At the MS2 level, BaAuGa2Si [I4mm] shows a calculated energy gap of 0.00 eV. According to DFT-r2SCAN, BaPtAu4 [Cmmm, orthorhombic] has a cell parameter a of 5.813 Å, a unit-cell parameter b of 9.859 Å, a lattice constant c of 4.506 Å, a density of 14.41 g/cm³, an average nearest-neighbour interatomic distance of 2.864 Å and a shortest Au–neighbor distance in the first coordination shell of 2.742 Å. At the DFT (LDA) level, V6Mo3TiCr2 [Immm, orthorhombic] shows a N(E) within ~0.4 eV of E_F of 1.173 states/eV per atom. At the PET-OMat-S (machine-learned potential) level, ZrTiMn4 [F-43m] shows a compression modulus of 165 GPa. At the DFT (LDA) level, PbBi2S4 [R-3m, rhombohedral] shows a ΔH_f of -0.50 eV/atom. At the DFT-r2SCAN level, ZrRuFeSi [F-43m, cubic] shows a frequency of the lowest Γ-point optical mode (negative values denote imaginary frequencies) of 239.1 cm^-1. At the DFT-r2SCAN level, YRh2Sn [I4/mmm] shows a ρ(300 K) of 16.9 micro-ohm cm. According to HISS+SOC, NiGeSb [R-3m, rhombohedral] (at the lattice parameters of NiSnSb) has a N(E) within ~0.2 eV of E_F of 0.457 states/eV per atom. At the DFT (LDA) level, ordered GeS0.5Te0.5Se [Cm, monoclinic] shows an electron effective mass of 0.47 m_e. At the DFT-r2SCAN level, Hf2TiMoN4 [P2/m] shows a density of 10.76 g/cm³, an average nearest-neighbour interatomic distance of 2.185 Å, a cell parameter a of 5.320 Å, a unit-cell parameter b of 3.141 Å, a lattice constant c of 5.467 Å and a β (conventional cell) of 109.9 deg. At the HLE17 level, ordered Sc0.75In0.25N [I4/mmm, tetragonal] (ε_[001] = -2%, uniaxial) shows a calculated lowest direct band-gap energy E_dir of 1.053 eV. At the HISS level, Ag6Ga [C2/m] shows a N(E) within ~0.2 eV of E_F of 0.220 states/eV per atom. At the GAM level, Y4P3Se [I4/mmm, tetragonal] shows a ΔH_f of -1.15 eV/atom. According to rVV10, Zr2SnPtS8 [P3m1, trigonal] (remark: without LO-TO splitting) has a top zone-centre optical mode of 339 cm^-1. At the WC level, Cs2Rb2BeAsP [R3m] shows an ω_max(Γ) of the simulation cell of 812.0 cm^-1 and a mixing energy relative to Cs2Rb2BeP2 and Cs2Rb2BeAs2 in the R-3m structure of 0.379 meV/atom. According to r²SCAN+D3(BJ), 1T-TiTe2 [P-3m1] (+1.5% uniaxial strain along [1-100]) has a calculated energy gap of 0.00 eV. Experiment gives unstrained TiTe2 (P-3m1) a band gap of 0 eV (metallic, no gap). According to MACE-MPA-0 (machine-learned potential), Sr2AgZn [Fm-3m, cubic] has a volume of 30.9 Å3/atom. At the evGW@r²SCAN level, MgZn3O4 [I-42m] (+1% uniaxial strain along [100]) shows a calculated lowest direct band-gap energy E_dir of 4.137 eV. In the lab, Mg0.25Zn0.75O (alloy, wurtzite, P63mc) shows a band gap of 3.8 eV (film, 300 K, optical absorption). According to DFT-PBEsol, isoferroplatinum (FePt3) (under biaxial strain of +1.6% in the (001) plane, other dimensions fixed) (remark: not the ground state) has a total magnetic moment per atom of 1.08 Bohr magnetons per atom. Experimentally, unstrained FePt3 (disordered, Fm-3m) has a saturation moment per atom of 1 μB (disordered by plastic deformation, 24.9 at.% Fe). At the PBEsol+D3(BJ) level, In2GaP3 [P3m1] (-1.5% biaxial strain in the (0001) plane) shows a strain energy E_s of 5.487 meV/atom and a direction-averaged in-plane stress σ_ip (positive for tension) of -2.435 GPa. At the PET-OMAD-S (machine-learned potential) level, Mg4YSc3Ir2 [Amm2, orthorhombic] shows a volume of 21.1 Å3/atom. At the DFT-PBEsol level, Sc4AlGa3 [Cm] (at 5 GPa) shows a N(E) within ~0.2 eV of E_F of 1.017 states/eV per atom. According to GW (G₀W₀@r²SCAN), Sn2HfSiO8 [Imm2, orthorhombic] has a calculated energy gap of 4.20 eV. According to DFT-HSE06, IrCu2 [Immm, orthorhombic] has a N(E) within ~0.2 eV of E_F of 0.320 states/eV per atom and a mean carrier speed at the Fermi energy of 8.739 10⁵ m/s. At the DFT-HSE06 level, ScPtAgIn [F-43m, cubic] shows a calculated energy gap of 0.00 eV. According to DFT-HSE06, MoV2 [Fd-3m] (remark: doubtful: it includes the strain energy of another functional's geometry) has a ΔH_f of -0.02 eV/atom. At the LDA (VWN) level, CaHfNbIr2 [I-4m2] shows a N(E) within ~0.2 eV of E_F of 0.573 states/eV per atom. At the DFT-PBEsol level, NaCa2SbO [P4/mmm, tetragonal] shows a frequency of the lowest Γ-point optical mode (negative values denote imaginary frequencies) of 124.0 cm^-1. At the DFT-r2SCAN level, Cs4TlBr5 [I4, tetragonal] (+0.5% isotropic strain within the (001) plane) shows a cell parameter a of 11.40 Å, a lattice constant c of 7.243 Å, a density of 4.008 g/cm³, an average nearest-neighbour interatomic distance of 3.447 Å, a shortest Cs–neighbor distance in the first coordination shell of 3.598 Å and a d_max from Cs to its first coordination shell of 3.745 Å. At the DFT-HSE06 level, TaMo2SiC4 [P3m1, trigonal] (remark: without LO-TO splitting) shows a top zone-centre optical mode of 752 cm^-1. According to DFT-HSE06, Sc2PC [R-3m, rhombohedral] has a frequency of the lowest Γ-point optical mode (negative values denote imaginary frequencies) of 212.3 cm^-1. At the MACE-MPA-0 (machine-learned potential) level, FeIn3 [P42/mnm, tetragonal] shows a volume of 21.6 Å3/atom.